Computed values

Calculations on WMoS2Se2 (Cm) with HSE03 yield a calculated band gap of 1.16 eV. In the lab, WMoS2Se2 (alloy, P63/mmc) shows an optical gap of 1.74 eV (nanostructure, UV-Vis absorbance).
Calculations on a neutral N vacancy defect in rhombohedral Al2NP (R3m) (cell size N_atoms = 28) with PBEsol+D3(BJ) (remark: doubtful: the moment doesn't fit the electron count, so bands are partly filled on this k-mesh) yield a M_tot per cell of 0.783 Bohr magnetons and a maximum site-projected spin moment of 0.034 Bohr magnetons.